Calculated properties

Al2 Ga1 In1 O6 (space group R3, No. 146) by DFT-PBE → lattice parameter along the a axis 5.083 Å, unit-cell parameter c 13.58 Å, theoretical density 5.485 g cm⁻³, average distance from each atom to its closest neighbor 1.939 Å, distance from oxygen to the closest atom in its first coordination shell 1.902 Å, maximum first-shell O–neighbour separation r<sub>max</sub> 2.289 Å
Ga<sub>2</sub>AlAs<sub>3</sub> (space group No. 44), +1.6% biaxial strain in the (001) plane, other dimensions held by CHGNet 0.3.0 (machine-learned potential) → lowest optical-branch frequency at the BZ center (negative for an imaginary mode) 48.87 1/cm
RbCaCr<sub>4</sub>As<sub>4</sub> (space group No. 123) by DFT-PBE → lattice parameter along the a axis 4.107 Å, unit-cell parameter c 12.88 Å
In<sub>3</sub>Ga<sub>2</sub>P<sub>4</sub>As (space group No. 160) by DFT-PBE → volume per atom 25 Å³ per atom
Cd<sub>2</sub>HgS<sub>3</sub> (space group No. 119), -2% biaxial strain in the (001) plane by Stillinger-Weber (force field) (remark: without LO-TO splitting) → highest-frequency Γ mode without LO–TO splitting 383 1/cm
PtAs2 (space group Pa-3) by DFT-HSE06 → calculated energy band gap 0.7 eV; vs experiment: band gap 0.55 eV
Zr<sub>2</sub>CN (space group No. 166) by RPBE → volume per atom 13 Å³ per atom
MoSeTe (space group P-6m2) by DFT-r2SCAN (remark: doubtful: it includes the strain energy of another functional's geometry) → formation enthalpy -0.5 eV per atom
Zr<sub>4</sub>AlInN<sub>2</sub> (space group No. 187), on the lattice of Ti4AlInN2 by DFT-r2SCAN → average distance from each atom to its closest neighbor 2.317 Å, mean distance d<sub>avg</sub> of the 3 nearest atoms from the Zr site 2.153 Å
Ag2CuIn (space group I-4m2) by AM05 → formation enthalpy 0.0 eV per atom
Ge<sub>3</sub>Hf<sub>2</sub>SnO<sub>9</sub> (space group No. 156) by DFT-PBEsol → theoretical density 6.729 g cm⁻³, average distance from each atom to its closest neighbor 2.000 Å, lattice parameter along the a axis 5.731 Å, unit-cell parameter c 7.266 Å, mean distance d<sub>avg</sub> of the 3 nearest atoms from the Ge site 1.998 Å
tetragonal BaSrHf2O6 (space group #121), +2% biaxial strain in the (110) plane by DFT-PBEsol → energy relative to the unstrained structure 12.70 meV/atom, average in-plane stress (σ<sub>xx</sub> + σ<sub>yy</sub>)/2 (tensile > 0) 7.007 GPa
rutile titanium(IV) oxide, at 7.5 GPa by DFT (LDA) → calculated energy band gap 1.8 eV; vs experiment: TiO2 (rutile, P42/mnm) at ambient pressure: band gap 3.02 eV (indirect)
MoCu (space group No. 166) by DFT-PBEsol → density of states within about 0.2 eV of the Fermi energy 0.735 states/eV per atom, average v<sub>F</sub> 5.757 10⁵ m/s
cubic perovskite BaMoO3 (space group Pm-3m) by MACE-MPA-0 (machine-learned potential) → volume per atom 14 Å³ per atom
GeFe<sub>2</sub>O<sub>4</sub> (space group No. 121) by PET-OMat-S (machine-learned potential) (remark: not the ground state; doubtful: it relaxed to a cell whose proportions differ from the given one's by over 8%) → lowest optical-branch frequency at the BZ center (negative for an imaginary mode) 116.7 1/cm
Sn<sub>2</sub>S<sub>3</sub>Se (space group No. 8), Cm order by HSEsol → calculated energy band gap 1.7 eV
In (space group I4/mmm) by DFT-PBE → volume per atom 28 Å³ per atom; vs experiment: volume 26.14 Å³/atom (diffraction)
Mg<sub>2</sub>CdZnO<sub>4</sub> (space group No. 123), -3% biaxial strain in the (001) plane by DFT-PBEsol → lowest optical-branch frequency at the BZ center (negative for an imaginary mode) -67.32 1/cm
VSeTe, sheet by DFT-PBE → EA 5.0 eV
AgCuS (copper silver sulfide) (space group No. 63), at 5 GPa by DFT-PBEsol → volume per atom 16 Å³ per atom; vs experiment: AgCuS (Cmcm) at ambient pressure: volume 18.00 Å³/atom (diffraction)
Mg4ZrSnO8 (space group P2/m) by DFT-r2SCAN → lattice parameter along the a axis 5.139 Å, b 3.092 Å, unit-cell parameter c 9.915 Å, theoretical density 4.587 g cm⁻³, average distance from each atom to its closest neighbor 2.030 Å, conventional unit-cell parameter β 90.44 deg
MoSe<sub>2</sub> (molybdenum(IV) selenide), 2D slab by WC (remark: doubtful) → density of states within about 0.2 eV of the Fermi energy 0.469 states/eV per atom
GeY2O4 (space group I4/mmm) by DFT (LDA) (remark: doubtful: it includes the strain energy of another functional's geometry) → formation enthalpy -2.6 eV per atom
Pt<sub>3</sub>NiTi<sub>2</sub>Si<sub>2</sub> (space group No. 6) by DFT-PBE → formation enthalpy -0.7 eV per atom
TaNb<sub>3</sub>C<sub>2</sub>N<sub>2</sub> (space group No. 8), -1% uniaxial strain along [010] by DFT (LDA) → maximum first-shell C–neighbour separation r<sub>max</sub> 2.158 Å, mean ε<sub>trans</sub> 0.384 %
KLiTa<sub>2</sub>O<sub>6</sub> (space group No. 5), +2% biaxial strain in the (010) plane by DFT (LDA) (remark: doubtful) → directionally averaged hole effective mass (harmonic mean) 1.570 m0
GeScSbTe4, sheet by DFT-PBEsol → calculated energy band gap 0.2 eV
HgCd<sub>5</sub>Se<sub>2</sub>Te<sub>4</sub> (space group No. 156) by Stillinger-Weber (force field) → shear modulus (VRH average) 21.15 GPa, Young's modulus E in the Hill approximation 54.95 GPa, second-order elastic constant C<sub>11</sub> 75.52 GPa, second-order elastic constant C<sub>12</sub> 32.84 GPa, second-order elastic constant C<sub>13</sub> 28.81 GPa, second-order elastic constant C<sub>33</sub> 78.74 GPa
Cu<sub>3</sub>CSe (space group No. 47) by DFT-PBE → density of states within about 0.2 eV of the Fermi energy 0.758 states/eV per atom
BaTiO<sub>2</sub>S (space group No. 123) by DFT-PBEsol → volume per atom 16 Å³ per atom
ZrSi2C3 (space group P63mc) by PBEsol+SOC → calculated energy band gap 0.6 eV